Calculated properties

VBi6P4 (space group P6_3mc) by PBE -> net magnetic moment 0.00 μB per atom
ordered Ta0.5Nb0.5N (space group P-3m1) by r2SCAN+rVV10 -> density of states within about 0.2 eV of the Fermi level 0.177 states/eV per atom
LaYAl2O6 (space group I-42m), on the lattice of LaBiAl2O6 by PBEsol -> calculated band gap 3.58 eV
AuCo4InS8 (space group F-43m), at 4 GPa by PW91 -> volume 16.4 Å³ per atom
Fe7Ni (space group C2/m) by PBE -> density of states within about 0.2 eV of the Fermi level 0.964 states/eV per atom, spin polarisation near the Fermi level 9.31 %, largest spin moment on one atom 2.273 μB
NbMoS3Se (space group P3m1) by r2SCAN+rVV10 -> density of states within about 0.2 eV of the Fermi level 0.439 states/eV per atom
MoSeTe (space group P-6m2), +0.75% uniaxial strain along [1-100] by PBE+D3(BJ) -> calculated band gap 0.53 eV
CsI (space group Fm-3m), +3% biaxial strain in the (001) plane, other dimensions held by PBEsol -> mean electron effective mass 0.35 electron masses [lab value: unstrained CsI (CsCl type, Pm-3m): electron mass 0.42 m_e (band mass, not polaron mass)]
ordered PdSe0.75S1.25 (space group R3), +1.6% biaxial strain in the (0001) plane by PBEsol -> density of states within about 0.4 eV of the Fermi level 0.579 states/eV per atom, energy relative to the unstrained cell 3.305 meV/atom, mean in-plane stress, positive in tension 2.026 GPa
In2Si2O7 (space group C2/m), +3% biaxial strain in the (100) plane by PET-OMat-S (machine-learned potential) -> volume 12.8 Å³ per atom [lab value: unstrained In2Si2O7 (C2/m): volume 11.89 Å³/atom (300 K, diffraction)]
ZrNb2MoN4 (space group P2/m), +0.8% uniaxial strain along [010] by PBEsol -> volume 10.8 Å³ per atom
La2Lu2N3F3 (space group Pm), +1% biaxial strain in the (001) plane by r²SCAN -> mean electron effective mass 0.78 electron masses
ZrTiS4 (space group Cmmm) by WC -> formation energy -1.49 eV per atom
ScZnAlO4 (space group R3m), -2% biaxial strain in the (0001) plane by rigid-ion Morse (force field) -> volume 10.4 Å³ per atom
iron disulphide (FeS2) (space group Pnnm), on the lattice of FeSe2 by MS2 -> hole mass (harmonic mean over directions) 1.428 m_e
distrontium cuprate (Sr2CuO3) (space group Immm), +0.75% uniaxial strain along [010] by PBEsol -> volume 14.3 Å³ per atom [lab value: unstrained Sr2CuO3 (Immm): volume 14.54 Å³/atom (diffraction)]